trigonal ordered Mg<sub>0.5</sub>Zn<sub>0.5</sub>O (P3m1, no. 156) (P3m1 atomic arrangement with 50% mixed pairs) was studied in PBE, where its lattice constant a equals 3.300 Å, its lattice parameter c equals 15.63 Å, its density equals 4.114 g/cc and its average nearest-neighbour interatomic distance equals 1.996 Å.
Within PBE, triclinic Al<sub>5</sub>GaAs<sub>4</sub>Sb<sub>2</sub> (P1, no. 1) (under biaxial strain of +1% in the (100) plane) is found to have a ΔE vs. the undeformed cell of 1.946 meV per atom and a mean in-plane stress σ<sub>∥</sub> (positive = tensile) of 1.230 GPa.
Within LDA, Pb4SnS3Te2 (I4mm) is found to have a lattice constant a of 4.301 Å, a lattice parameter c of 30.18 Å, a density of 7.726 g/cc, an average nearest-neighbour interatomic distance of 2.885 Å, a shortest Pb nearest-neighbour distance of 2.824 Å and a longest Pb–X distance (X = first-shell neighbor) of 3.385 Å.
Within LDA, tetragonal La<sub>2</sub>MnAlO<sub>6</sub> (P4/mmm, no. 123) is found to have a lattice constant a of 3.756 Å, a lattice parameter c of 7.532 Å, a density of 7.123 g/cc and an average nearest-neighbour interatomic distance of 2.028 Å.
Within PET-MAD-S 1.6 (machine-learned potential), fcc Pt is found to have an incompressibility of 215 GPa. When it is measured, the bulk modulus is 280 GPa.
Within MACE-MPA-0+D3(BJ) (machine-learned potential), ScTaO4 (Cmc21) (-1.2% uniaxial strain along [100]) is found to have a mean atomic volume of 13 Å^3/atom.
orthorhombic Cd<sub>2</sub>AgBiO<sub>4</sub> (Pmc2<sub>1</sub>, no. 26) was studied in MACE-MPA-0 (machine-learned potential), where its lowest q = 0 optical phonon frequency ν<sub>opt</sub> (minus sign if imaginary) equals -29.14 cm⁻¹.
trigonal In<sub>5</sub>GaN<sub>6</sub> (P31m, no. 157) was studied in PET-OMAD-S (machine-learned potential), where its mean atomic volume equals 15 Å^3/atom.
monoclinic Sb<sub>7</sub>GaAs<sub>8</sub> (Pm, no. 6) (in the unit cell of In<sub>7</sub>GaAs<sub>8</sub>) was studied in LDA, where its average nearest-neighbour interatomic distance equals 2.652 Å and its average distance from the Sb site to its 4 nearest neighbors equals 2.842 Å.
cubic LiAg<sub>2</sub>Ge (Fm-3m, no. 225) was studied in PBE, where its density of states within about 0.2 eV of the Fermi energy equals 0.254 states/eV per atom, its Fermi-surface average of v<sub>F</sub> equals 9.869 10⁵ m/s, its directionally averaged bare plasma frequency equals 6.247 eV and its orientationally averaged ρλ figure of merit equals 12.51 10⁻¹⁶ Ω m².
rhombohedral ordered AlAs<sub>0.2</sub>Sb<sub>0.8</sub> (R3m, no. 160) was studied in PBEsol, where its mean atomic volume equals 28 Å^3/atom.
Within PBEsol, orthorhombic ZrGe<sub>3</sub>O<sub>8</sub> (C222, no. 21) is found to have a mean atomic volume of 11 Å^3/atom.
Within PBEsol, rhombohedral Cr<sub>2</sub>O<sub>3</sub> (R-3c, no. 167) (uniaxial strain ∥ [0001]: -2.25%) is found to have a largest local magnetic moment (spin contribution) of 2.532 μB, a ΔE vs. the undeformed cell of 2.786 meV per atom and a uniaxial stress (tension positive) of -4.056 GPa. Experiment gives unstrained Cr2O3 (R-3c) an ordered moment of 2.76 μB (for Cr, extrapolated to 0 K).
orthorhombic Mn<sub>2</sub>Co (Fmmm, no. 69) was studied in r2SCAN (remark: doubtful: it includes the strain energy of another functional's geometry), where its E<sub>f</sub> equals 0.3 eV atom⁻¹.
Within PET-OMAD-S (machine-learned potential), trigonal Cs<sub>3</sub>Sb<sub>2</sub>Cl<sub>9</sub> (P321, no. 150) is found to have an E<sub>f</sub> of -1.5 eV atom⁻¹.
orthorhombic In<sub>2</sub>AlAs<sub>2</sub>Sb (Imm2, no. 44) (uniaxial strain ∥ [001]: -3%) was studied in PBEsol, where its ΔE vs. the undeformed cell equals 3.628 meV per atom and its uniaxial stress (tension positive) equals -1.326 GPa.
monoclinic Pt<sub>3</sub>Pd<sub>5</sub>Ge<sub>8</sub> (Pm, no. 6) (under biaxial strain of +1% in the (100) plane) was studied in PBE, where its longest Pd–X distance (X = first-shell neighbor) equals 3.060 Å and its lattice strain perpendicular to the (100) planes equals -1.125 %.
triclinic Cd<sub>3</sub>HgZnSe<sub>5</sub> (P1, no. 1) (Cm atomic arrangement with 33% mixed pairs) was studied in PBEsol, where its mean atomic volume equals 27 Å^3/atom.
Within PBE, HfTaAlC (P-3m1) (P-3m1 order with 17% unlike pairs) is found to have an E<sub>f</sub> of -0.7 eV atom⁻¹.
Within PET-OMat-S (machine-learned potential), lepidocrocite (HFeO2) (Cmcm) (remark: not the ground state; doubtful: the cell's symmetry or starting geometry may have kept it from a lower structure) is found to have a mean atomic volume of 9 Å^3/atom. Experimentally, it has a volume of 9.26 Å³/atom (diffraction).
Within MACE-MPA-0 (machine-learned potential), tetragonal BaPbSn<sub>2</sub>O<sub>6</sub> (P4/mmm, no. 123) (remark: without LO-TO splitting) is found to have a maximum zone-center phonon frequency (no LO-TO splitting) of 664 cm⁻¹.
Within GLLB-SC, diamond (C) (+1% biaxial strain in (001), no Poisson relaxation) is found to have a calculated smallest direct gap of 6.660 eV. As measured, unstrained C (diamond, Fd-3m) has a smallest direct gap of 7.4 eV (298 K).
trigonal ordered Sn<sub>0.25</sub>Si<sub>0.625</sub>Ge<sub>0.125</sub> (P3m1, no. 156) (uniaxial strain ∥ [11-20]: -0.5%) was studied in MACE-MPA-0 (machine-learned potential), where its ΔE vs. the undeformed cell equals 0.170 meV per atom and its uniaxial stress (tension positive) equals -0.438 GPa.
Within LDA, CdI2-type HfS<sub>2</sub> is found to have a mean atomic volume of 21 Å^3/atom.